Simulation summary

Crystal	Space group	System	Method	Result	lab value
VSnSe4	P-3m1	uniaxial strain ∥ [11-20]: +2%	PBE+D3(BJ)	average DOS within approximately ±0.4 eV of the Fermi level 0.487 states/eV per atom; spin polarisation near the Fermi level 70.36 %; largest single-site spin moment (m_max) 1.352 μB; strain energy 1.701 meV atom⁻¹; uniaxial tensile stress (negative in compression) 1.321 GPa	-
InAlO3	P6_3/mmc	-	PBE	frequency of the lowest Γ-point optical mode (negative values denote imaginary frequencies) 90.58 cm-1; mean clamped-ion dielectric constant 3.970; n_avg (long-wavelength limit, mean over directions) 1.992	-
Hg4SSeTe2	P3m1	-	PET-OMat-S (machine-learned potential)	frequency of the lowest Γ-point optical mode (negative values denote imaginary frequencies) 17.27 cm-1	-
LuPtCd2	P4/mmm	-	PBEsol	volume 19.7 Å3/atom	-
perovskite NaZnF3	-	biaxially strained by -3% in the (001) plane	PBE	computed direct band gap 3.937 eV	-
AuAg2Cu2In7	P2	-1% biaxial strain in the (001) plane	PBEsol	average DOS within approximately ±0.4 eV of the Fermi level 0.355 states/eV per atom; mean in-plane stress σ_∥ (positive = tensile) -1.237 GPa	-
HgMnS2	Cm	biaxially strained by -2.4% in the (001) plane	PBE	longest S–neighbour distance in the first coordination sphere 2.571 Å; out-of-plane strain normal to (001) 2.037 %	-
CoFe	R-3m	-	MACE-MPA-0 (machine-learned potential)	relative total energy (P21/m phase taken as zero) 63.39 meV atom⁻¹	-
SrTiO3	R3m	biaxially strained by +0.75% in the (11-20) plane	PET-OMat-S+D3(BJ) (machine-learned potential)	strain energy 1.231 meV atom⁻¹; mean in-plane stress σ_∥ (positive = tensile) 2.100 GPa	-
diamond-cubic Ge	Fd-3m	-	PET-OMat-S (machine-learned potential)	hardness (Vickers, empirical estimate) 6.301 GPa; polycrystalline longitudinal sound velocity 4.703 km s⁻¹; v_t (polycrystal) 2.881 km s⁻¹; Debye temperature from elastic constants 328.3 K	microindentation hardness 800 kgf/mm² (single crystal), longitudinal speed of sound 5400 m/s (low frequency), transverse speed of sound 3.26 km/s, Debye temperature 374 K (diamond, 300 K)
ZnSnN2	P3m1	-	r2SCAN	density ρ 6.461 g/cm3; average distance from each atom to its closest neighbor 2.044 Å; cell parameter a 3.391 Å; unit-cell edge length c 5.473 Å; minimum pair distance r_min around Sn sites 2.020 Å	-
ordered Mg0.5Cd0.5Cl2	P2/m	-	PBE+D3(BJ)	static k value 6.3	-
CsAu	Pm-3m	-	optB88-vdW	volume 37.6 Å3/atom	volume 38.60 Å³/atom (293 K, diffraction)
Ta2NbCN2	Amm2	-	PBEsol	average DOS within approximately ±0.2 eV of the Fermi level 0.236 states/eV per atom	-
SrRu2As2	I4/mmm	uniaxial strain ∥ [100]: -1%	PBEsol	frequency of the lowest Γ-point optical mode (negative values denote imaginary frequencies) 102.1 cm-1	-
GaAs	-	uniaxial strain ∥ [001]: -2%	GFN1-xTB (tight binding)	strain energy 1.594 meV atom⁻¹; uniaxial tensile stress (negative in compression) -1.046 GPa	-
ZnFeO2	Pmmm	-	PBE	total magnetic moment per atom 0.00 μ_B/atom	-
BaSrTi2O6	P4/mmm	+4.5% [110]/[001] shear strain	HSE06	computed energy gap 3.18 eV	Ba0.5Sr0.5TiO3 (alloy, Pm-3m): optical gap 3.2 eV (film, spin-coated at 8000 rpm on Si(100), annealed 850 C, reflectance Tauc plot)
ordered Ga0.25Al0.75N	P3m1	-	PBEsol	volume 10.7 Å3/atom	-
orthorhombic NiGe	Pnma	+0.8% biaxial strain in the (001) plane	PBE	average DOS within approximately ±0.2 eV of the Fermi level 0.284 states/eV per atom; strain energy 1.080 meV atom⁻¹; mean in-plane stress σ_∥ (positive = tensile) 1.737 GPa	-
Zn4S2SeTe	Pmm2	-	PBEsol	incompressibility 67 GPa	-
In5GaAsP2Sb3	Pm	+1.8% [010]/[001] shear strain	PBEsol	average distance from each atom to its closest neighbor 2.604 Å; shortest As–neighbor distance in the first coordination shell 2.632 Å; longest As–neighbour distance in the first coordination sphere 2.665 Å	-
fluorite CaF2	-	-	GW (G0W0 from PBE)	computed energy gap 10.64 eV	band gap 12.2 eV (fluorite, low temperature)
In2GaAs3	P3m1	-	LDA	E_form -0.22 eV per atom	-